First-principles data

| Crystal | Symmetry | System | Method | Remark | Result | expt. |
|---|---|---|---|---|---|---|
| NbW4TiC6 | P-6m2 | - | PET-OMat-S (machine-learned potential) | - | c44 154.4 GPa; VRH Poisson's ratio 0.247; polycrystalline longitudinal elastic wave velocity vl 6.948 km s⁻¹; polycrystalline shear wave velocity 4.026 km s⁻¹; Debye temperature derived from elastic moduli 602.6 K | - |
| calcium disulfide | Immm | - | N12 | - | calculated direct gap Eg,dir 1.785 eV | - |
| PbFe2S4 | I4/m | - | MS-PBEl | doubtful: it includes the strain energy of another functional's geometry | E_form -0.29 eV per atom | - |
| MgO | Fm-3m | -2% uniaxial strain along [001] | rigid-ion Morse (force field) | - | average volume per atom 9.4 Å^3/atom | unstrained MgO (Fm-3m): volume = 9.35 Å³/atom (300 K, diffraction) |
| Mg2ZnS3 | Cc | - | DFT-HSE06 | without LO-TO splitting | highest-frequency Γ mode without LO–TO splitting 353 cm⁻¹ | - |
| Ag2AlBS4 | I-4 | - | LAK | - | hole effective mass (harmonic mean over directions) 0.983 m_e | - |
| ordered SrLuCuSe1.5S1.5 | Cm | +3% strain applied along the [010] axis | DFT-PBEsol | - | static dielectric constant κ 16.5 | - |
| ordered Zr2Ge0.5Si0.5 | I422 | -1.5% (100) biaxial strain | MS-B86bl | - | near-Fermi-level density of states (DOS, window half-width ≈ 0.2 eV) 0.465 states/eV per atom; E_strain 7.503 meV/atom; half-trace of the in-plane stress tensor (compression negative) -4.067 GPa | - |
| ordered Ba0.25Ca0.75Al2 | P3m1 | - | DFT-PBEsol | without LO-TO splitting | highest-frequency Γ mode without LO–TO splitting 310 cm⁻¹ | - |
| CaSnSSe | Pmm2 | - | DFT (LDA) | - | average volume per atom 23.8 Å^3/atom | - |
| Zr3CuAl3Si2 | P-62m | - | DFT-PBEsol | - | average volume per atom 16.3 Å^3/atom | - |
| ZrPt2S2Te4 | P3m1 | - | r2SCAN+rVV10+SOC | - | near-Fermi-level density of states (DOS, window half-width ≈ 0.2 eV) 0.414 states/eV per atom | - |
| ordered Mg0.5Cd0.5Se0.5Te0.25S0.25 | P1 | - | AM05 | - | average volume per atom 28.0 Å^3/atom | - |
| Cu2ZnSiS2Te2 | C2 | - | DD-r2SCANH | - | calculated band gap 1.83 eV | - |
| gallium(III) sulfide | R-3c | - | DFT-PBEsol | - | average volume per atom 18.0 Å^3/atom | Ga2S3 (Cc): volume = 21.34 Å³/atom (294 K, diffraction) |
| CdZnHg2STe3 | Amm2 | - | PET-OMat-S (machine-learned potential) | - | polycrystalline shear wave velocity 1.523 km s⁻¹; Debye temperature derived from elastic moduli 159.8 K | - |